Within DFT-r2SCAN, BaNiPdZn [R3m] is found to have a theoretical band gap of 0.00 eV. Within DFT-r2SCAN, Zr$_{2}$Rh$_{2}$Al [Immm] is found to have a field gradient Vzz (Al) of 3.99 ×10²¹ V/m², a field gradient's asymmetry (Al) of 0.72, a quadrupole coupling size (Al) of 14.2 MHz and a highest NQR line (Al) of 3.92 MHz. Within DFT-r2SCAN, CaGa$_{2}$O$_{4}$ [Fd-3m] is found to have a theoretical least direct gap of 3.59 eV. CaZr(BO$_{3}$)$_{2}$ [R-3] was studied in DFT-r2SCAN, where its mean Bader basin volume (Ca) equals 12.0 Å³, its mean Bader basin volume (Zr) equals 10.0 Å³, its mean Bader basin volume (B) equals 1.6 Å³ and its mean Bader basin volume (O) equals 14.7 Å³. Within r2SCAN+rVV10, recoil-free γ-ray resonance absorption by antimony-121 in K$_{6}$Tl$_{2}$Sb$_{3}$ [C2/c] is found to have a mean isomer shift against InSb of 0.38 mm/s. Within r2SCAN+rVV10, Pt(NH$_{3}$)$_{4}$Cl$_{2}$·4NH$_{3}$ [P2$_{1}$/c] is found to have a volume of 9.2 Å³/atom. Measurements on Pt(NH3)4Cl2·4NH3 (P21/c) find a volume of 9.59 Å³/atom (123 K, diffraction). SrMgIn2 [P4/mmm] was studied in DFT-r2SCAN, where its mean Bader basin volume (Sr) equals 21.4 Å³, its mean Bader basin volume (Mg) equals 8.4 Å³ and its mean Bader basin volume (In) equals 39.9 Å³. Within DFT-r2SCAN, Ba$_{2}$Ni$_{3}$Ge$_{2}$ [Pmma] is found to have a width of hyperbolic range of 0.00 eV and a mean interband ε2 from 800 to 2500 nm of 28.